First-principles data

a Cu3Au-type Pt3In(111) slab (4.6 Å film) was studied in TM (remark: doubtful: it includes the strain energy of another functional's geometry), where its specific surface energy equals 1.84 J/m^2.
A Cd substitutional on Mg in tetragonal MgPt5As (space group P4/mmm) (1 in 4) was studied in PBEsol, where its N(E) within ~0.4 eV of EF equals 0.453 states/eV per atom.
An Al substitutional on Cd in tetragonal CdHg2SeTe2 (space group I-4m2) (1 in 5) was studied in vdW-DF2 (remark: doubtful: it includes the strain energy of another functional's geometry), where its substitution energy E_sub equals -0.41 eV.
Within PBEsol, a rhombohedral Zn2STe(11-20) slab (space group R3m) (4.0 Å film) is found to have an ionization energy of 5.73 eV.
Within PBEsol+DMFT, a Cu substitutional on Hf in cotunnite HfO2 (space group Pnma) (1 in 16) is found to have a largest persistent d-electron local moment in the paramagnet of 0.036 μ_B and a largest instantaneous d-electron local moment of 0.241 μ_B.
Within PBEsol+SOC, a tetragonal La3Cr2N6(101) slab (space group I4/mmm) (3.7 Å film) is found to have a vacuum work function of 3.09 eV.
A neutral Sb-on-Rh antisite (11-fold site) in hexagonal SrRh6SbAs3 (space group P-6m2) (33-atom cell, from the pure elements) was studied in r2SCAN+SOC (remark: doubtful: it includes the strain energy of another functional's geometry), where its formation energy E_f equals 2.90 eV.
Within HSE06, a neutral Ga-on-Fe antisite in tetragonal CrFe2GaC (space group P4/mmm) (30-atom cell) is found to have a N(E) within ~0.4 eV of EF of 0.319 states/eV per atom, a spin polarization near the Fermi level of -8.12 %, a total magnetic moment per cell of 42.43 μ_B and a largest single-site spin moment (m_max) of 2.558 μ_B.
A Cs substitutional on Ba in monoclinic K2BaBiH (space group P2/m) (1 in 6) was studied in r2SCAN (remark: doubtful), where its substitution energy E_sub equals 1.24 eV.
Within PBEsol, a Li substitutional on Zn in rhombohedral Ca3ZnMnO6 (space group R-3c) (1 in 4) (remark: not the ground state) is found to have a total magnetic moment per cell of 11 μ_B and a largest single-site spin moment (m_max) of 2.375 μ_B.
Within PBEsol, a Hf substitutional on Ta in tetragonal TaVAl6 (space group P4/mmm) (1 in 4) is found to have a substitution energy E_sub of -0.20 eV.
The (10-10) surface of Zr2TiAl3 (space group P63/mmc) (4.7 Å film) was studied in BEEF-vdW (remark: doubtful: it includes the strain energy of another functional's geometry), where its specific surface energy equals 1.70 J/m^2.
Within r2SCAN+SOC, an orthorhombic YIrGe(010) slab (space group Pnma) (8.5 Å film) is found to have a specific surface energy of 1.63 J/m^2.
a tetragonal HfTiB4(100) slab (space group I-4m2) (6.4 Å film) was studied in LDA, where its vacuum work function equals 4.79 eV.
Within r2SCAN, RuPt4 (space group I4/m) is found to have a N(E) within ~0.4 eV of EF of 1.284 states/eV per atom.
Within r2SCAN, tetragonal TlS (space group I4/mcm) is found to have a mean atomic volume of 26.7 Å³ per atom. As measured, it has a volume of 25.76 Å³/atom (diffraction).
Within HSE06, trigonal Sc6Sn2O (space group P-3m1) (remark: doubtful: it includes the strain energy of another functional's geometry) is found to have a ΔEf of -1.10 eV per atom.
A neutral Mg-on-Ga antisite (9-fold site) in Mg2Ga5 (space group I4/mmm) (28-atom cell) was studied in HSE06, where its N(E) within ~0.4 eV of EF equals 0.224 states/eV per atom.
In substituting for Cd (site 1 of 6) in Cd2SSe (space group Pm) (1 in 12) was studied in HSE06 (remark: doubtful: it includes the strain energy of another functional's geometry), where its substitution energy E_sub equals 1.09 eV.
Within r2SCAN, the (110) surface of Rb3CoH6 (space group Fm-3m) (11.9 Å film) is found to have an ionization energy of 2.63 eV.
A neutral Ti-on-Nb antisite (next to 8 Nb) in cubic TiNb3 (space group Fm-3m) (32-atom cell) was studied in HSE03, where its N(E) within ~0.4 eV of EF equals 1.460 states/eV per atom.
Within PBEsol, Cl substituting for Br in CsTlBr2 (space group R-3m) (1 in 14) is found to have a substitution energy E_sub of -0.19 eV.
Within r2SCAN+rVV10, Cd substituting for Mn in Nb3MnS6 (space group P6322) (1 in 4) (remark: doubtful: it includes the strain energy of another functional's geometry) is found to have a substitution energy E_sub of 1.21 eV.
monoclinic Ga3TeSeS (space group Cm) was studied in rVV10, where its electron band mass equals 0.09 m_e.